Computed values

orthorhombic Sc2TiO5 (space group #63) was studied in hybrid DFT (HSE06), where its theoretical direct gap Eg^dir equals 5.01 eV.
In experiments on Sr2CaMoO6 (P21/c), the optical gap is 2.7 eV (at room temperature, from the onset of optical absorption). Within hybrid DFT (HSE06), double perovskite Sr2CaMoO6 is found to have a theoretical direct gap Eg^dir of 3.82 eV and a theoretical Eg^SOC of 3.78 eV.
rhombohedral BiAlO3 (space group R3c) was studied in hybrid DFT (HSE06), where its theoretical direct gap Eg^dir equals 4.14 eV.
tetragonal Cu2BeSnTe4 (space group #121) was studied in hybrid DFT (HSE06), where its theoretical direct gap Eg^dir equals 0.43 eV and its theoretical Eg^SOC equals 0.11 eV.
When BaCu2Se2 (Pnma) is measured, the band gap is 1.63 eV (diffuse reflectance). orthorhombic BaCu2Se2 was studied in hybrid DFT (HSE06), where its theoretical direct gap Eg^dir equals 1.69 eV and its theoretical Eg^SOC equals 1.65 eV.
monoclinic lithium zinc germanate (Li2ZnGeO4) (space group #7) was studied in DFT (r2SCAN), where its theoretical direct gap Eg^dir equals 3.85 eV.
monoclinic LiBeN (space group #14) was studied in hybrid DFT (HSE06), where its theoretical direct gap Eg^dir equals 4.17 eV.
monoclinic Na3GaS3 (space group #14) was studied in hybrid DFT (HSE06), where its theoretical direct gap Eg^dir equals 4.06 eV and its theoretical Eg^SOC equals 4.00 eV.
orthorhombic Ca2TmInSe5 (space group #36) was studied in hybrid DFT (HSE06) (remark: 4f levels left out), where its theoretical direct gap Eg^dir equals 2.25 eV.
AgAlO2 (space group P63/mmc) was studied in hybrid DFT (HSE06), where its theoretical direct gap Eg^dir equals 4.08 eV.
cubic RhAsSe (space group #198) was studied in hybrid DFT (HSE06), where its theoretical direct gap Eg^dir equals 1.96 eV.
Within hybrid DFT (HSE06), monoclinic dysprosium oxysulfate (Dy2O2(SO4)) (space group #15) (remark: 4f levels left out) is found to have a theoretical direct gap Eg^dir of 7.19 eV.
Within hybrid DFT (HSE06), tetragonal ZnInAlTe4 (space group #82) is found to have a theoretical direct gap Eg^dir of 1.93 eV and a theoretical Eg^SOC of 1.59 eV.
Experimentally, MgTe (phase not stated) has a band gap of 3.49 eV. Experimentally, MgTe (zincblende, F-43m) has a band gap of 3.4 eV (direct, low temperature). Within hybrid DFT (HSE06), B8 magnesium telluride is found to have a theoretical direct gap Eg^dir of 2.82 eV and a theoretical Eg^SOC of 1.25 eV.
tetragonal CdGa4Sb4S (space group #82) was studied in hybrid DFT (HSE06), where its theoretical direct gap Eg^dir equals 0.65 eV and its theoretical Eg^SOC equals 0.47 eV.
Within hybrid DFT (HSE06), tetragonal Al2TeSe4 (space group #87) is found to have a theoretical direct gap Eg^dir of 2.58 eV and a theoretical Eg^SOC of 2.09 eV.
Within hybrid DFT (HSE06), orthorhombic ordered SbTe0.5S2.5 (space group #63) is found to have a theoretical direct gap Eg^dir of 0.82 eV.
Within hybrid DFT (HSE06), tetragonal Ba3SnO5 (space group #140) is found to have a theoretical direct gap Eg^dir of 2.97 eV, a theoretical Eg^SOC of 2.95 eV, a volumetric mass density of 6.10 g/cm3 and an energy relative to competing phases of 104 meV atom⁻¹.
rhombohedral Rb3KCdCl6 (space group #167) was studied in hybrid DFT (HSE06), where its theoretical direct gap Eg^dir equals 5.66 eV.
Experimentally, Bi2Te2S (R-3m) has a band gap of 0.22 eV (polycrystal, from the Seebeck coefficient against temperature). tetradymite (Bi2Te2S) (space group R-3m) was studied in hybrid DFT (HSE06), where its theoretical direct gap Eg^dir equals 0.78 eV and its theoretical Eg^SOC equals 0.17 eV.
Mg2Hg3Se5 (space group I-4m2) was studied in hybrid DFT (HSE06), where its theoretical direct gap Eg^dir equals 1.09 eV.
Within hybrid DFT (HSE06), alacranite (As8S9) (space group P2/c) is found to have a theoretical direct gap Eg^dir of 2.40 eV.
In the lab, Bi2GeO5 (orthorhombic, Cmc21) shows an optical gap of 3.35 eV (powder, nanostructure, from absorption edge near 370 nm, nanosheet microflowers, UV-vis diffuse reflectance). monoclinic Bi2GeO5 (space group #12) was studied in hybrid DFT (HSE06), where its theoretical direct gap Eg^dir equals 4.12 eV.
monoclinic LaCoN3 (space group #12) was studied in r2SCANh, where its theoretical direct gap Eg^dir equals 1.57 eV, its theoretical Eg^SOC equals 1.43 eV, its volumetric mass density equals 5.09 g/cm3 and its energy relative to competing phases equals 100 meV atom⁻¹.
Within hybrid DFT (HSE06), cubic ordered Mg0.75Cd0.25S (space group #215) is found to have a theoretical direct gap Eg^dir of 3.77 eV, a theoretical Eg^SOC of 3.74 eV, a volumetric mass density of 2.79 g/cm3 and an energy relative to competing phases of 17 meV atom⁻¹.
monoclinic BaP3 (space group #14) was studied in hybrid DFT (HSE06), where its theoretical direct gap Eg^dir equals 2.16 eV.
monoclinic Cs2Y2Sb2Se9 (space group #12) was studied in hybrid DFT (HSE06), where its theoretical direct gap Eg^dir equals 1.60 eV.
Within r2SCAN+rVV10, tetragonal AgIn4AlSe8 (space group #111) is found to have a theoretical direct gap Eg^dir of 0.93 eV.
Within HSE06+D3, In3Al5O12 (space group Ia-3d) is found to have a theoretical direct gap Eg^dir of 4.53 eV, a theoretical Eg^SOC of 4.46 eV, a volumetric mass density of 5.52 g/cm3 and an energy relative to competing phases of 64 meV atom⁻¹.
monoclinic Ag3AsTe2S2 (space group #5) was studied in hybrid DFT (HSE06), where its theoretical direct gap Eg^dir equals 1.09 eV and its theoretical Eg^SOC equals 1.08 eV.
When Ga2S3 (Cc) is measured, the band gap is 3.2 eV. monoclinic Ga2S3 (space group Cc) was studied in hybrid DFT (HSE06), where its theoretical direct gap Eg^dir equals 3.08 eV.
gamma-lithium beryllium silicate was studied in hybrid DFT (HSE06), where its theoretical direct gap Eg^dir equals 7.73 eV.